Q: What does DFT-PBEsol give for KLaZr2O6 (Amm2) (at 4 GPa)?
A: The theoretical electronic band gap is 3.16 eV.

Q: What does DFT (LDA) give for Cl₂HNaZn (No. 47) (pressure: 20 GPa)?
A: The theoretical electronic band gap is 1.90 eV.

In experiments on unstrained BaO3Zr (Pm-3m), the band gap is 4.93 eV (powder, diffuse reflectance).
Task: estimate the DFT-PBE result for cubic perovskite BaO₃Zr (-2.25% isotropic strain within the (001) plane).
Answer: theoretical electronic band gap 3.10 eV

Experimentally, GeS0.5Se0.5 (alloy, Pnma) has a band gap of 1.38 eV (polarised absorption and photoreflectance).
Q: What does TASK give for ordered GeS₀.₅Se₀.₅ (No. 31)?
A: The theoretical electronic band gap is 1.32 eV.

Task: estimate the DFT-HSE06 result for CrO₆SnSr₂ (No. 225).
Answer: theoretical electronic band gap 0.00 eV

Task: estimate the PBE0@PBE result for MoSTe (R3m).
Answer: theoretical electronic band gap 1.34 eV

Q: What does PBE+D3(BJ) give for AsBiCa₃O₇ (No. 107) (lattice parameters set to Ca₃AsTaO₇ values)?
A: The theoretical electronic band gap is 0.00 eV.

Q: What does DFT-PBEsol give for GaAlNAs (P3m1) (-2.4% biaxial strain in the (0001) plane)?
A: The theoretical electronic band gap is 0.00 eV.

Task: estimate the GW (G₀W₀@PBE) result for Ga₃InSSe₃ (No. 156).
Answer: theoretical electronic band gap 1.65 eV

Task: estimate the HSE06@PBE result for a sheet of GeSe.
Answer: theoretical electronic band gap 1.26 eV

Task: estimate the DFT-PBEsol result for Al₈Co₃Ni₄Rh (No. 123) (under uniaxial strain of +2.4% in the [001] direction).
Answer: theoretical electronic band gap 0.00 eV

When Mg0.5Zn0.5O (alloy) is measured, the band gap is 4.5 eV (film, metastable solid solution).
Task: estimate the HSE06@PBE result for MgZnO2 (P3m1).
Answer: theoretical electronic band gap 3.70 eV

When NaTaO3 (perovskite) is measured, the band gap is 4.0 eV (approximate value).
Task: estimate the revTPSS result for NaTaO3 (R-3).
Answer: theoretical electronic band gap 4.80 eV

Task: estimate the r2SCAN+D3(BJ) result for Cu6AlGa (Pmm2) (at 10 GPa).
Answer: theoretical electronic band gap 0.00 eV

Task: estimate the HSE03 result for BaO₉Sr₂Ti₃ (No. 123) (+0.8% isotropic strain within the (001) plane).
Answer: theoretical electronic band gap 2.86 eV

Q: What does WC give for As₃Ga₄N (No. 65)?
A: The theoretical electronic band gap is 0.00 eV.